DFT results

Q: What does rVV10 give for tetragonal FeNi2Ga [P4/mmm] (at 5 GPa)?
A: The net spin moment is 0.8 μB per atom.
In experiments on FeNi2Ga (orthorhombic martensite) at ambient pressure, the saturation moment per atom is 0.792 μB (5 K).

Task: estimate the r2SCAN+D3(BJ) result for monoclinic Nb2Hf2S7Te [Pm].
Answer: ΔHf -1.3 eV/atom

Q: What does AM05 give for TiAgCo2 [P4/mmm]?
A: The density of states N(E) averaged over approximately EF ± 0.2 eV is 0.813 states/eV per atom, the mean Fermi velocity ⟨vF⟩ is 1.978 10⁵ m/s, the degree of spin polarisation around EF is -84.25 % and the largest on-site spin moment is 0.562 Bohr magnetons.

Q: What does PBEsol give for tetragonal Pb2BeSTe2 [I4/mmm] (at 4.5 GPa)?
A: The volume is 26 Å3/atom.

Q: What does HSE06 give for tetragonal Ba2MgF6 [I4/mmm]?
A: The computed energy band gap is 9.1 eV.

Q: What does LDA give for CrGa2 [P6/mmm]?
A: The degree of spin polarisation around EF is 35.42 %.

Task: estimate the N12 result for trigonal Hf2Ni3Si4 [P-3m1].
Answer: ΔHf -0.5 eV/atom

Task: estimate the MS0 result for tetragonal CoNi7Si2 [I4/mmm] (remark: not the ground state; doubtful).
Answer: density of states N(E) averaged over approximately EF ± 0.2 eV 0.605 states/eV per atom and degree of spin polarisation around EF -42.33 %

Q: What does HSE06+D3 give for monoclinic C6H7N3OS [P21/c] (at 3 GPa)?
A: The volume is 9 Å3/atom.
As measured, C6H7N3OS (P21/c) at ambient pressure has a volume of 10.95 Å³/atom (293 K, diffraction).

Task: estimate the SCAN result for monoclinic Cu4Al2InBS8 [C2] (+1% biaxial strain in the (001) plane, other dimensions held).
Answer: effective mass of electrons 0.23 m0

Task: estimate the WC result for orthorhombic Ga2NP [Pmn21].
Answer: volume 16 Å3/atom

Q: What does HSEsol give for tetragonal Ca2Ti2As2OCl2 [I4/mmm]?
A: The computed energy band gap is 0.0 eV.

Q: What does rVV10 give for tetragonal UCo2Ge2 [I4/mmm]?
A: The density of states N(E) averaged over approximately EF ± 0.2 eV is 1.072 states/eV per atom, the degree of spin polarisation around EF is 54.01 % and the largest on-site spin moment is 1.841 Bohr magnetons.

Task: estimate the HSE12 result for monoclinic LaYRe2CSi2 [Cm].
Answer: computed energy band gap 0.0 eV

Task: estimate the MACE-MPA-0 (machine-learned potential) result for IrGa2O6 [Pnnm].
Answer: volume 11 Å3/atom

Task: estimate the PBE+U result for triclinic BaTmFe4O7 [P1].
Answer: unit cell dimension a 6.295 Å, length of lattice vector b 6.343 Å and lattice parameter c 6.386 Å

Q: What does r2SCAN give for Mn4Fe4Pt [I4/mmm]?
A: The net spin moment is 2.0 μB per atom.

Q: What does r2SCAN give for rhombohedral Mg2Hg3SSe4 [R3m]?
A: The volume is 27 Å3/atom.

Task: estimate the SCAN+rVV10 result for orthorhombic Ga4AlAsP4 [Imm2] (remark: doubtful).
Answer: effective mass of electrons 0.31 m0

Q: What does HSE06 give for tetragonal Cs2InF5 [P4/mmm] (+0.75% biaxial strain in the (001) plane)?
A: The computed lowest direct band-gap energy E_dir is 7.029 eV.

Q: What does PET-OMat-S (machine-learned potential) give for orthorhombic Mg8SeTe7 [Fmm2] (+0.75% biaxial strain in the (100) plane)?
A: The volume is 34 Å3/atom.

Task: estimate the PBEsol result for GeS2 [I-42d] (-1% biaxial strain in the (100) plane).
Answer: computed energy band gap 2.3 eV
In experiments on unstrained GeS2 (amorphous, glass), the optical gap is 3.2 eV (approximate).

Task: estimate the r2SCAN result for NbVSe4 [Pm] (on the lattice of NbMoSe4).
Answer: density of states N(E) averaged over approximately EF ± 0.2 eV 0.202 states/eV per atom, degree of spin polarisation around EF -67.94 % and largest on-site spin moment 1.386 Bohr magnetons

Q: What does PBEsol give for orthorhombic Li2NbO3 [Immm]?
A: The ΔHf is -2.5 eV/atom.